First-principles data

## cadmium mercury zinc telluride (Cd₃Hg₂ZnTe₆) (Cm, No. 8), -3% (001) biaxial strain
PBEsol results
remark: doubtful: the gap is so narrow that the bands may be crossed or inverted
theoretical band gap: 0.12 eV

## calcium lanthanum iridium arsenide (CaLaIr₄As₄) (P4/mmm, No. 123), +3% (001) biaxial strain
PBEsol results
DOS within ~0.2 eV of E_F: 0.612 states/eV per atom
strain-induced change in total energy: 20.62 meV/atom
direction-averaged in-plane stress σ_ip (positive for tension): 5.853 GPa

## Zn₂PbHgS₃Se (Cm, No. 8)
HSE06 results
E_f: -0.58 eV per atom

## Ca2Bi2S7 (Imma)
MACE-MPA-0 (machine-learned potential) results
average volume per atom: 25.3 A^3/atom

## CdGeAl2O5 (P3m1)
TASK results
average electron effective mass: 1.69 m₀

## C₁₄H₈S₆ (P2₁/c, No. 14), under 2 GPa pressure
HSE06+D3(BJ) results
average volume per atom: 11.4 A^3/atom
observed: C14H8S6 (P21/c) at ambient pressure: volume 13.42 Å³/atom (298 K, diffraction)

## SeBr3 (Cm), at 1 GPa
rev-vdW-DF2 results
average volume per atom: 29.0 A^3/atom

## magnesium zinc oxide (MgZn₅O₆) (C222, No. 21), +1.6% (010) biaxial strain
HSE06+D3(BJ) results
theoretical lowest direct band-gap energy E_dir: 2.720 eV

## theta-CuAl₂
HSE06 results
theoretical band gap: 0.00 eV
observed: band gap 0 eV (CuAl2 type, a metal, no gap)

## C₆H₄S₄ (P2₁/c, No. 14), under 4.5 GPa pressure
HISS results
theoretical band gap: 2.12 eV

## 1T-ZrTe₂ (P3̄m1, No. 164), -2% [112̄0] uniaxial strain
LDA results
DOS within ~0.2 eV of E_F: 0.326 states/eV per atom
average Fermi velocity: 4.620 10⁵ m/s

## TaCo₄Ti₅ intermetallic (P4/mmm, No. 123)
PBEsol results
average volume per atom: 13.5 A^3/atom